Calculated properties

Cd5Zn2Se3Te4 [P1], Al substituting for Cd (site 5 of 5), 1 in 10 | rVV10 | calculated largest gap near E$_F$ 0.338 eV | calculated HOMO-LUMO energy gap ΔE$_{HL}$ 0.000 eV
Y$_3$ScIn$_4$N$_8$ [Cm, No. 8], substitutional Pb impurity at the In site (PbIn) (site 3 of 4), 1/8 substitution | r²SCAN | unit-cell parameter a 21.92 Å | b 3.382 Å | c-axis lattice parameter 5.826 Å | average bond length at the dopant site (6 nearest neighbors) 2.473 Å | ΔV/V (per-atom volumes) 1.621 %
Ti$_2$MoNi [P4/mmm, No. 123], (1 1 0) surface, t$_{film}$ = 4.4 Å | v2-sregTM | work function φ 4.40 eV
SrAu2Ga2 [Cmme] | HSE06 | DOS within ~0.4 eV of E$_F$ 0.373 states/eV per atom
beta-TeI [C2/m], sheet, 2 layers | HISS | calculated lowest direct band-gap energy E$_{dir}$ 1.880 eV; vs lab value: bulk TeI (P-1): band gap = 1.1 eV (300 K, thermal activation)
CuSiO$_3$ [Pmma, No. 51], substitutional P impurity at the O site (PO) (2-fold site), 1/18 substitution | optPBE-vdW (remark: not the ground state; doubtful: the moment doesn't fit the electron count, so bands are partly filled on this k-mesh) | net spin magnetization integrated over the cell 1.503 Bohr magnetons | highest spin moment of any atom 0.398 Bohr magnetons
Ta2VPd9 [P4/mmm], neutral Pd vacancy (site 3 of 4), 24-atom cell | PBEsol (remark: not the ground state) | DOS within ~0.4 eV of E$_F$ 0.873 states/eV per atom | electron spin polarization in an energy window around E$_F$ 49.92 % | net spin magnetization integrated over the cell 6.157 Bohr magnetons | highest spin moment of any atom 2.257 Bohr magnetons
Ba$_3$SrPt$_3$ [R$\bar{3}$, No. 148], neutral Sr self-interstitial (Sr$_\text{i}$), 28-atom supercell, elemental reference states | r2SCAN+rVV10+SOC (remark: doubtful: it includes the strain energy of another functional's geometry) | formation energy -1.16 eV